First-principles data

Within HISS, bcc niobium metal is found to have a density of states within about 0.2 eV of the Fermi level of 1.215 states/eV per atom, a mean Fermi velocity of 6.738 10⁵ m/s, a Young's modulus (Hill average) of 68.89 GPa, an elastic constant C11 of 265.1 GPa, an elastic constant C12 of 151.5 GPa and an elastic constant C44 of 12.21 GPa. When it is measured, the Young's modulus is 110 GPa (bcc), the C11 is 245 GPa (single crystal, 298 K), the C12 is 134.5 GPa (bcc, single crystal, 300 K) and the C44 is 28.7 GPa (bcc, single crystal, adiabatic). Within BEEF-vdW, TiCo (space group Pm3̄m) (+2% biaxial strain in (110), no Poisson relaxation) is found to have a density of states within about 0.2 eV of the Fermi level of 0.909 states/eV per atom, a mean Fermi velocity of 3.351 10⁵ m/s, a spin polarisation near the Fermi level of 55.63 %, a largest spin moment on one atom of 1.053 μB, an energy relative to the unstrained cell of 10.17 meV/atom and a mean in-plane stress, positive in tension of 6.615 GPa. Within MS-B86bl, NbPd₂Al (space group P6₃/mmc) (constrained to the HfPd₂Al lattice) is found to have a density of states within about 0.2 eV of the Fermi level of 0.750 states/eV per atom. Within SCAN, ZrCuGe₂ (space group P4/nmm) is found to have a density of states within about 0.2 eV of the Fermi level of 0.395 states/eV per atom. CuMo₈ (space group I4/mmm) (uniaxially strained by +1.5% along [110]) was studied in DFT-LDA, where its density of states within about 0.2 eV of the Fermi level equals 0.792 states/eV per atom. Within BEEF-vdW, VNi₂Ge (space group P2₁/m) is found to have a density of states within about 0.2 eV of the Fermi level of 0.770 states/eV per atom. Within r2SCAN meta-GGA, Zr₂GeC MAX phase ((0001) plane strained biaxially by +2.25%) is found to have a density of states within about 0.2 eV of the Fermi level of 0.398 states/eV per atom, an energy relative to the unstrained cell of 13.86 meV/atom and a mean in-plane stress, positive in tension of 5.785 GPa. Within DFT (PBEsol), YFe₂Ge₂ (space group I4/mmm) ((001) plane strained biaxially by +1.5%) is found to have a density of states within about 0.2 eV of the Fermi level of 0.979 states/eV per atom, a largest spin moment on one atom of 0.182 μB, an energy relative to the unstrained cell of 2.358 meV/atom and a mean in-plane stress, positive in tension of 1.759 GPa. Within TM, RuNi₈ (space group I4/mmm) is found to have a density of states within about 0.2 eV of the Fermi level of 1.181 states/eV per atom, a spin polarisation near the Fermi level of -44.62 % and a largest spin moment on one atom of 1.194 μB. Within r2SCAN meta-GGA, Hf₂RhZn₃ (space group P4mm) (constrained to the Hf₂RhAu₃ lattice) is found to have a density of states within about 0.2 eV of the Fermi level of 0.803 states/eV per atom. RhCu7 (space group Fm-3m) was studied in DFT (PBEsol), where its density of states within about 0.2 eV of the Fermi level equals 0.462 states/eV per atom. Within r2SCAN meta-GGA, MgCo₄In₃ (space group P4/mmm) is found to have a density of states within about 0.2 eV of the Fermi level of 0.398 states/eV per atom. La2RhPt3Si4 (space group P-4m2) was studied in BEEF-vdW (remark: doubtful), where its density of states within about 0.2 eV of the Fermi level equals 0.577 states/eV per atom. TiNb₂Si₂ (space group P4/mbm) ((001) plane strained biaxially by -2.25%) was studied in TPSS, where its density of states within about 0.2 eV of the Fermi level equals 0.278 states/eV per atom. Cu₂PbS₂Te (space group Imm2) (under an applied pressure of 0.5 GPa) was studied in vdW-DF3-opt2, where its density of states within about 0.2 eV of the Fermi level equals 0.722 states/eV per atom. NbCu₂Al (space group P4/mmm) was studied in HSE06 hybrid DFT (remark: doubtful), where its density of states within about 0.2 eV of the Fermi level equals 0.365 states/eV per atom and its mean Fermi velocity equals 8.139 10⁵ m/s. Within WC, KLaFeCl6 (space group P312) (on the lattice of KYFeCl6) is found to have a density of states within about 0.2 eV of the Fermi level of 0.917 states/eV per atom, a spin polarisation near the Fermi level of -100 % and a largest spin moment on one atom of 3.572 μB. Within DFT (PBEsol), PdNiCuSn (space group Pmmm) is found to have a density of states within about 0.2 eV of the Fermi level of 0.431 states/eV per atom and a mean Fermi velocity of 5.886 10⁵ m/s. Ba₂PdNiSb₂ (space group P6̄m2) ((0001) plane strained biaxially by +2.4%) was studied in r2SCAN meta-GGA, where its density of states within about 0.2 eV of the Fermi level equals 0.727 states/eV per atom, its spin polarisation near the Fermi level equals -39.81 %, its largest spin moment on one atom equals 0.451 μB, its energy relative to the unstrained cell equals 13.24 meV/atom and its mean in-plane stress, positive in tension equals 2.878 GPa. Ni₃Au (space group P6₃/mmc) was studied in LDA (VWN), where its density of states within about 0.2 eV of the Fermi level equals 1.918 states/eV per atom, its spin polarisation near the Fermi level equals -76.50 % and its largest spin moment on one atom equals 0.517 μB. La₂LuSn₂ (space group Immm) was studied in DFT (PBEsol), where its density of states within about 0.2 eV of the Fermi level equals 0.929 states/eV per atom, its shear modulus (Hill average) equals 33.21 GPa, its Young's modulus (Hill average) equals 83.65 GPa, its Poisson's ratio (Hill average) equals 0.260, its longitudinal speed of sound in a polycrystal equals 3.678 km/s and its transverse speed of sound in a polycrystal equals 2.096 km/s. Within HSE06 hybrid DFT, Mg₄RhHg₂Ag (space group R3̄m) is found to have a density of states within about 0.2 eV of the Fermi level of 0.275 states/eV per atom. Within WC, NbFeGa₅ (space group P4/mmm) is found to have a density of states within about 0.2 eV of the Fermi level of 0.505 states/eV per atom. TiNbMn₄ (space group F4̄3m) was studied in DFT (PBEsol), where its density of states within about 0.2 eV of the Fermi level equals 1.416 states/eV per atom, its spin polarisation near the Fermi level equals -0.34 % and its largest spin moment on one atom equals 0.547 μB. TiCoAgAl (space group I4̄m2) was studied in vdW-DF-cx, where its density of states within about 0.2 eV of the Fermi level equals 0.922 states/eV per atom and its mean Fermi velocity equals 2.259 10⁵ m/s. 1T-TaS2 (space group P-3m1) (-0.75% uniaxial strain along [11-20]) was studied in DFT (PBEsol), where its density of states within about 0.2 eV of the Fermi level equals 0.510 states/eV per atom and its mean Fermi velocity equals 5.204 10⁵ m/s. B1 niobium(IV) carbide (+1.12% [110]/[001] shear strain) was studied in WC (remark: doubtful: the differences between the cells may be largely numerical noise or rounding), where its density of states within about 0.2 eV of the Fermi level equals 0.361 states/eV per atom and its mean Fermi velocity equals 8.114 10⁵ m/s. InBi (indium monobismuthide) (space group P4/nmm) ((100) plane strained biaxially by -3.6%) was studied in HSE06 hybrid DFT, where its density of states within about 0.2 eV of the Fermi level equals 0.170 states/eV per atom. Heusler MnPd₂In ((001) plane strained biaxially by +1%) was studied in DFT-LDA, where its density of states within about 0.2 eV of the Fermi level equals 0.500 states/eV per atom, its mean Fermi velocity equals 6.365 10⁵ m/s, its spin polarisation near the Fermi level equals -26.33 %, its largest spin moment on one atom equals 3.619 μB, its magnetocrystalline anisotropy (positive for an easy axis) equals 0.020 meV/atom and its magnetocrystalline anisotropy per volume (positive for an easy axis) equals 0.210 MJ/m³. In the lab, unstrained MnPd2In (Fm-3m) shows an ordered moment of 4.3 μB (powder, for Mn, neutron diffraction). Within DFT-LDA, gamma titanium monoaluminide (uniaxially strained by +1% along [001]) is found to have a density of states within about 0.2 eV of the Fermi level of 0.915 states/eV per atom, a mean Fermi velocity of 3.694 10⁵ m/s, an energy relative to the unstrained cell of 0.462 meV/atom and a uniaxial stress, positive in tension of 1.126 GPa. Within DFT (PBEsol), TaNb₄VC₃ (space group Cm) is found to have a density of states within about 0.2 eV of the Fermi level of 0.419 states/eV per atom. Within HSE06 hybrid DFT, YP (yttrium monophosphide) (space group Cmcm) is found to have a density of states within about 0.2 eV of the Fermi level of 0.034 states/eV per atom.